Simulation summary

ZrSnPt₂Se₈ (P1), (001)-plane biaxial strain: -1% | r2SCAN+rVV10 | volume 24 Å³ per atom
C12H4F4Cl2Se2 (P-1), -0.5% uniaxial strain along [010] | r2SCAN+D3(BJ) | volume 13 Å³ per atom
C₂H₅Cl (P2₁/c), at p = 2 GPa | DFT (LDA) | volume 8 Å³ per atom [observed: C2H5Cl (P21/c) at ambient pressure: volume = 11.05 Å³/atom (120 K, diffraction)]
MoRu4Al3 (Cmmm), Cmmm order with 33% unlike pairs | PET-MAD-S 1.6 (machine-learned potential) | volume 14 Å³ per atom